orthorhombic-I ZrO2 (Pbca), +4.5% shear strain between [010] and [001] / hybrid DFT (HSE06) / theoretical smallest direct gap 5.505 eV; vs experiment: unstrained ZrO2 (monoclinic, P21/c): smallest direct gap = 5.3 eV (electron energy loss spectroscopy)
Cs$_{2}$TlBiCl$_{6}$ (#225) / revM06 / theoretical smallest direct gap 4.243 eV
MgCdZn4Se6 (P3m1), -1.5% uniaxial strain along [1-100] / DFT (PBEsol) / theoretical smallest direct gap 0.841 eV
RbSeO$_{2}$F (#11), +1.6% (001) biaxial strain, out-of-plane dimension fixed / hybrid DFT (HSE06) / theoretical smallest direct gap 5.265 eV / hole mass (harmonic mean over directions) 3.773 m_e / energy relative to the unstrained cell 0.938 meV/atom / mean in-plane stress, positive in tension 0.605 GPa